HSE06+D3 predicts that InGeTe3 (R-3) (-3% equibiaxial strain in (0001)) has an a of 6.905 Å, a length of lattice vector c of 22.28 Å, a theoretical density of 6.177 g/cm3, a mean distance to the closest neighbouring atom of 2.602 Å, a shortest Te–neighbor distance in the first coordination shell of 2.546 Å and a first-shell Te bond distance (max.) of 2.546 Å. Measurements on unstrained InGeTe3 (R-3) find a = 7.086, c = 21.206 Å (single crystal, 293 K, single-crystal X-ray diffraction).
HSE06 gives pyrite-type ZnO2 (uniaxial strain ε = -1.5% along [111]) an a of 4.887 Å, a theoretical density of 5.544 g/cm3, a mean distance to the closest neighbouring atom of 1.674 Å, a shortest Zn–neighbor distance in the first coordination shell of 2.105 Å, a first-shell Zn bond distance (max.) of 2.114 Å and a mean lateral strain ε_lat of 0.449 %. When unstrained ZnO2 (Pa-3) is measured, the density is 5.5 g/cm³. When unstrained ZnO2 (cubic, Pa-3) is measured, a = 4.871 Å (X-ray diffraction).